First-principles data

1. TaIr (space group P4/mmm): DFT-r2SCAN cell volume per atom 15.8 Å3/atom; vs lab value: TaIr (Pmma): volume 15.47 Å³/atom (diffraction)